Crystal; Space group; Case; Theory; Remark; Result; experiment
Cd1 O2 Pb1; P4mm; 2D form, 1 monolayer; DFT-LDA; doubtful; VBM depth below vacuum 4.03 eV; -
Cd3 Hg3 S2 Se4; P3m1; Sb_Se (site 2 of 4), Sb doping level: 8.33%; r2SCAN meta-GGA; -; "lattice parameter along the a axis 4.301 Å; lattice parameter c 21.25 Å; average distance from the impurity site to the 4 nearest atoms 2.725 Å; relative change in mean atomic volume 0.872 %"; -
ordered In0.75Ga0.25P; Amm2; +2.25% biaxial strain in the (001) plane; HSE06@PBE; -; "calculated largest spacing between adjacent energy levels near the Fermi level 1.081 eV; calculated energy of the lowest unoccupied state relative to the highest occupied state 1.081 eV"; In0.75Ga0.25P (P63mc): band gap = 1.6 eV (nanostructure, 10 K, photoluminescence assigned to band-to-band emission)
(11-20) As2 Cd4 S1 surface; P3m1; 11.1-Å-thick slab; r2SCAN meta-GGA; -; VBM depth below vacuum 5.09 eV; -
Mg2CdSnO4; Pm; neutral O vacancy (next to 1 Cd, 1 Mg and 2 Sn), 32-atom cell, from the pure elements; rev-vdW-DF2; -; formation energy E_f 3.31 eV; -
Ca2 O6 Ti1 Zr1; I4/m; -; GGA-PBEsol; doubtful: it includes the strain energy of another functional's geometry; formation enthalpy -3.26 eV/atom; -
Hf2ZrSe4Te2; C2/m; Sb substituting for Se (next to 2 Hf and 1 Zr), 12.5% Sb; PBE+D3(BJ); -; average DOS within approximately ±0.4 eV of the Fermi level 0.310 states/eV per atom; -
beta′-MoO3; -; N_O (site 6 of 6), 1 of 24 replaced; r2SCAN meta-GGA; doubtful: the cells may differ in a second way, such as a distortion that only some of them made, so their differences needn't come from the stated change; "lattice parameter along the a axis 7.451 Å; cell parameter along the b axis 7.482 Å; lattice parameter c 10.85 Å; ⟨dNN⟩ at the dopant site 1.842 Å; relative change in mean atomic volume -0.024 %"; -
(001) Nb2 Si6 V1 surface; C222; 6.5-Å-thick slab; GGA-PBEsol; -; electron work function 4.01 eV; -
ordered WS0.5Se1.5; C2/m; 2D form, 1 monolayer; PET-MAD-S 1.6+D3(BJ) (machine-learned potential); -; cleaving energy 0.44 J/m^2; -
Y3Sc3FeP2; Amm2; -; r2SCAN meta-GGA; -; formation enthalpy -0.72 eV/atom; -
(100) Cu2 Mg2 Sb1 Sn1 surface; Pmn21; 8.7-Å-thick slab; r2SCAN meta-GGA; -; "average nearest-neighbor distance 2.613 Å; distance between the top and bottom atomic planes of the slab 6.737 Å; shortest interatomic distance 2.543 Å"; -
ordered GaTe0.5Se0.5; P63mc; -; HSE06@PBE; -; "calculated largest spacing between adjacent energy levels near the Fermi level 1.073 eV; calculated energy of the lowest unoccupied state relative to the highest occupied state 1.073 eV"; GaTe0.5Se0.5 (alloy, monoclinic, C2/m): band gap = 1.8 eV (nanostructure, photoluminescence)
Co4 Ni1 Pd1 S8; F-43m; -; GGA-PBEsol; -; atomic volume 14.4 Å3/atom; -
In2 Sb2 Se1 Te5; Cm; -; PET-OMat-S (machine-learned potential); -; atomic volume 34.3 Å3/atom; -
Ge2 Ta1; -; slab model of the (0001) surface, approx. thickness 9 Å, Si instead of the outermost Ge; GGA-PBE; -; average DOS within approximately ±0.2 eV of the Fermi level 0.777 states/eV per atom; -